Computed values

ordered InSe0.5S0.5 in Pmn2_1, #31, (001) plane strained biaxially by +1.6%
functional: MACE-MPA-0 (machine-learned potential)
volume: 27.7 Å³/atom

CdMnSSe in P3m1, #156, magnetic ordering: ferromagnetic
functional: vdW-DF-C09
largest spin moment on one atom: 4.530 μB

I10NiY6 in P-1, #2, ε_[001] = -0.75%, uniaxial
functional: DFT (PBEsol)
lattice constant a: 7.502 Å
lattice constant b: 9.422 Å
lattice constant c: 9.367 Å
density: 5.167 g/cm³
mean distance to the nearest neighbour: 2.889 Å
shortest distance from Y to its first shell of neighbours: 2.610 Å
measured: I10NiY6 (P-1): a = 7.57 Å (single crystal, 293 K, single-crystal X-ray diffraction, on the paper's own axes)

hcp elemental cadmium, external pressure of 8 GPa
functional: DFT (PBEsol)
change in volume: -9.734 %

Zn5Se4Te in I-4m2, -1% biaxial strain in the (100) plane
functional: Stillinger-Weber (force field)
energy relative to the unstrained cell: 1.929 meV/atom
mean in-plane stress, positive in tension: -1.314 GPa

rutile zinc(II) fluoride in P4_2/mnm, #136
functional: DFT (PBE)
remark: doubtful
hole mass (harmonic mean over directions): 3.348 m_e

SiGe3 in P-4m2
functional: DFT (PBEsol)
volume: 22.0 Å³/atom

HMnMo in P3m1, #156
functional: PET-OMat-S (machine-learned potential)
shear modulus (Hill average): 65.77 GPa
Young's modulus (Hill average): 177.6 GPa
Poisson's ratio (Hill average): 0.350
longitudinal speed of sound in a polycrystal: 5.703 km/s
transverse speed of sound in a polycrystal: 2.742 km/s
elastic Debye temperature: 431.7 K

Hf2O6PbSr in P4/mmm, #123, constrained to the SrPbTi2O6 lattice
functional: DFT (PBE)
remark: doubtful
electron effective mass: 0.83 m_e

lutetium orthoaluminate in R-3c, #167
functional: revPBE+D3(BJ)
theoretical band gap: 5.21 eV

platinum dibismuthide in I4/mmm, #139, (001) plane strained biaxially by +1%
functional: DFT-LDA
density of states within about 0.2 eV of the Fermi level: 0.447 states/eV per atom

WMoS4 in P-6m2
functional: PET-OMat-S+D3(BJ) (machine-learned potential)
volume: 17.6 Å³/atom